Computed values

Bi2 F1 Ga1 O4 (space group C2/m, No. 12) by DFT (LDA) -> volume per atom 12.7 Å3/atom
A15 Fe, +2.4% biaxial strain in the (001) plane by DFT-PBEsol -> volume per atom 11.3 Å3/atom; vs expt.: unstrained Fe (Im-3m): volume = 11.70 Å³/atom (8 K, diffraction)
Fe8Co2AlSn (space group I4/mmm) by DFT-r2SCAN -> volume per atom 12.5 Å3/atom
chalcopyrite ZnSiAs₂ (space group I4̄2d, No. 122) by DFT-r2SCAN -> volume per atom 21.5 Å3/atom
Li2 O4 P1 Tl1 (space group I4̄2m, No. 121) by AM05 -> volume per atom 12.6 Å3/atom
Ag1 Cu1 Ga4 (space group P4/mmm, No. 123) by DFT (LDA) -> volume per atom 16.9 Å3/atom
As1 Ga2 In4 N5 (space group P3m1, No. 156) by DFT-r2SCAN -> volume per atom 15.8 Å3/atom
B2 W1 (space group R3̄m, No. 166) by HSE12s+SOC -> volume per atom 9.0 Å3/atom; vs expt.: B2 W1 (P6/mmm): volume = 8.03 Å³/atom (diffraction)
Li5 O4 Tl1 (space group P2/m, No. 10) by WC -> volume per atom 9.9 Å3/atom; vs expt.: Li5 O4 Tl1 (P42/nmc): volume = 10.34 Å³/atom (diffraction)
As1 Fe1 Te1 (space group P2₁/c, No. 14), -1% uniaxial strain along [010] by DFT-HSE06 -> volume per atom 17.5 Å3/atom
C4 Ge1 Si3 (space group P4̄m2, No. 115), -1.5% uniaxial strain along [001] by DFT-r2SCAN -> volume per atom 10.6 Å3/atom
Li3 Tl1 (space group Fm3̄m, No. 225), -0.5% biaxial strain in the (111) plane by DFT-HSE06 -> volume per atom 18.3 Å3/atom; vs expt.: unstrained Li3 Tl1 (Fm-3m): volume = 18.55 Å³/atom (diffraction)